Simulation summary

Au2Hf8SiGeC4 in Imm2
functional: r²SCAN
volume: 16 Å³/atom

Pd4Ag3 in I4/mmm
functional: PET-OMat-S (machine-learned potential)
volume: 16 Å³/atom

CdPo in F-43m
functional: PBEsol
volume: 37 Å³/atom
lab value: volume = 37.01 Å³/atom (diffraction)

Zr2MgN in R3m
functional: r²SCAN
volume: 18 Å³/atom